1. hexagonal Ru5Ti3 [P-6m2]: r2SCAN volume per atom 14 Å^3/atom
2. L21 Fe2MnSi, (110) biaxial strain, ε = +1.6%: HSE06 (remark: doubtful) volume per atom 12 Å^3/atom [expt.: unstrained Fe2MnSi (Fm-3m): volume = 10.92 Å³/atom (diffraction)]
3. rhombohedral ordered Cd0.2Hg0.4Zn0.4S [R3m]: r2SCAN volume per atom 23 Å^3/atom
4. NaRhS2 [R-3m]: r2SCAN volume per atom 18 Å^3/atom
5. cubic ordered RbTa0.75Nb0.25O3 [Im-3m]: r2SCAN+D3(BJ) volume per atom 13 Å^3/atom
6. orthorhombic In2NP [Pmc21]: PBEsol+D3(BJ) volume per atom 19 Å^3/atom
7. tetragonal Fe2NiTi3 [P4/mmm]: r2SCAN volume per atom 13 Å^3/atom
8. Hf2VIrO8 [Cmm2]: PBEsol volume per atom 11 Å^3/atom